Q: What does r2SCAN+D3(BJ) give for C5H5NTe3 in P-1?
A: The calculated smallest direct gap is 0.601 eV.

Task: estimate the GFN1-xTB (tight binding) result for SiGe4C3 in I-42m.
Answer: calculated smallest direct gap 0.628 eV

Q: What does WC give for M-type LuTaO4 (+0.5% biaxial strain in the (001) plane)?
A: The calculated smallest direct gap is 4.127 eV.

Q: What does PBEsol+D3(BJ) give for KTe in Pbam?
A: The calculated smallest direct gap is 0.752 eV.

Task: estimate the DD-r2SCANH result for ordered HfSi0.5Ge0.5O4 in Pmma.
Answer: calculated smallest direct gap 4.461 eV

Q: What does B1WC give for RuFeP4 in P2/m (+2% biaxial strain in the (001) plane)?
A: The calculated smallest direct gap is 1.606 eV.

Q: What does evGW@r2SCAN give for Mg3BN3 in P4/mmm (+0.75% biaxial strain in the (100) plane)?
A: The calculated smallest direct gap is 2.302 eV.

Task: estimate the HSE06+D3 result for H8TiN2F6 in P-3m1.
Answer: calculated smallest direct gap 7.196 eV and median energy of the optical transitions 14.64 eV

Task: estimate the HSE06+D3 result for C3H3BrN2O3 in P2_1/m.
Answer: calculated smallest direct gap 4.316 eV

Q: What does HSE06+D3 give for Ga7AlTe3Se5 in P3m1 (at 8 GPa)?
A: The calculated smallest direct gap is 1.623 eV.

Task: estimate the HSE06 result for CsRb4CuSb2 in R-3m.
Answer: calculated smallest direct gap 1.633 eV

Q: What does rev-vdW-DF2 give for C4H5N3Se in P-1 (at 4.5 GPa)?
A: The calculated smallest direct gap is 2.818 eV.

Q: What does evGW0@r2SCAN give for Hg2Be3Se3Te2 in Cm (-1% uniaxial strain along [010])?
A: The calculated smallest direct gap is 1.508 eV.

Task: estimate the HSE06+D3 result for C2H9N4O4Sb in Cc.
Answer: calculated smallest direct gap 4.830 eV and hole mass (harmonic mean over directions) 2.447 m_e

Q: What does HSE06+D3(BJ) give for Hf2S3Te in C2/m (-1% uniaxial strain along [010])?
A: The calculated smallest direct gap is 0.447 eV.

Q: What does HSE06 give for Hf4Pt4AlInSb2 in I-4?
A: The calculated smallest direct gap is 1.311 eV and the median energy of the optical transitions is 4.078 eV.

Task: estimate the DD-r2SCANH result for C7H11NO4 in P2_1 (at 2 GPa).
Answer: calculated smallest direct gap 8.296 eV

Measurements on SiO2 (P42/mnm) find an optical gap of 8.75 eV (single crystal, 290 K, optical absorption threshold).
Task: estimate the evGW0@r2SCAN result for low cristobalite (SiO2).
Answer: calculated smallest direct gap 9.241 eV

Task: estimate the B3LYP result for Ba3ZrTi2O9 in Cmmm (at 6 GPa).
Answer: calculated smallest direct gap 4.062 eV

Q: What does HSE06+D3(BJ) give for ScAuP2Se6 in P-31c?
A: The calculated smallest direct gap is 2.045 eV.

Measurements on SbTaO4 (Pna21) find a band gap of 3.7 eV (powder, diffuse reflectance).
Task: estimate the HSE06 result for SbTaO4 in Cmc2_1.
Answer: calculated smallest direct gap 3.687 eV

Q: What does M08-SO give for ordered BaHf0.5Zr0.5F6 in C222?
A: The calculated smallest direct gap is 12.36 eV.

Task: estimate the mTASK result for CdPb4S4Se in R3m.
Answer: calculated smallest direct gap 1.742 eV

Q: What does LDA give for CO2 in Pbcn?
A: The calculated smallest direct gap is 6.473 eV.

Task: estimate the GLLB-SC result for CaZn2O3 in P3m1 (at 6 GPa).
Answer: calculated smallest direct gap 3.189 eV

Q: What does r2SCAN give for Pb3SnSe4 in C2/m (at 2 GPa)?
A: The calculated smallest direct gap is 0.212 eV.

Q: What does DD-r2SCANH give for ferrocene (C10H10Fe) in P2_1/c (at 4 GPa)?
A: The calculated smallest direct gap is 6.621 eV.

Q: What does LDA give for Hg2TlAlCl4 in Cm?
A: The calculated smallest direct gap is 1.341 eV.

Q: What does WC give for In2ScAlO6 in C2/m?
A: The calculated smallest direct gap is 1.494 eV.

In experiments on unstrained Sr2Nb2O7 (layered perovskite, Cmc21), the band gap is 3.9 eV.
Task: estimate the SCAN result for Sr2Nb2O7 in Cmc21 (-3% uniaxial strain along [100]).
Answer: calculated smallest direct gap 3.709 eV

Task: estimate the evGW@r2SCAN result for LiBa4Ta3O12 in Im-3m.
Answer: calculated smallest direct gap 5.305 eV and median energy of the optical transitions 11.02 eV

Task: estimate the HSE06 result for KTlCa2Br6 in R3 (on the lattice of KTlPb2Br6).
Answer: calculated smallest direct gap 5.248 eV and median energy of the optical transitions 8.905 eV